{"formula": "cubic SrZrO3", "sg": "Pm-3m", "experiment": "SrZrO3 (Pnma): volume = 13.79 Å³/atom (diffraction)", "xc": "DFT (PBE)", "cell volume per atom [Å³ per atom]": 14.6}
{"formula": "In2Ga3As5", "sg": "R3m", "xc": "DFT (PBEsol)", "cell volume per atom [Å³ per atom]": 24.9}
{"formula": "SnGeN2", "sg": "I-42d", "case": "at 3 GPa", "xc": "DFT (PBE)", "cell volume per atom [Å³ per atom]": 14.4}
{"formula": "HgO₃Zn₂", "sg": "C2", "xc": "MACE-MPA-0 (machine-learned potential)", "cell volume per atom [Å³ per atom]": 14.2}
{"formula": "Mg₃Na₂P₂S", "sg": "P4/mmm", "case": "-2.4% biaxial strain in the (001) plane", "xc": "WC", "cell volume per atom [Å³ per atom]": 18.1}
{"formula": "Al₂RhRu", "sg": "P4/mmm", "xc": "DFT (PBE)", "cell volume per atom [Å³ per atom]": 13.5}
{"formula": "B4 zinc monoxide", "case": "-3% biaxial strain in the (0001) plane", "experiment": "unstrained ZnO (P63mc): volume = 11.90 Å³/atom (298 K, diffraction)", "xc": "PET-MAD-S 1.6 (machine-learned potential)", "cell volume per atom [Å³ per atom]": 11.4}
{"formula": "ScGa2Y3N6", "sg": "C2/m", "xc": "SevenNet-0 (machine-learned potential)", "cell volume per atom [Å³ per atom]": 12.7}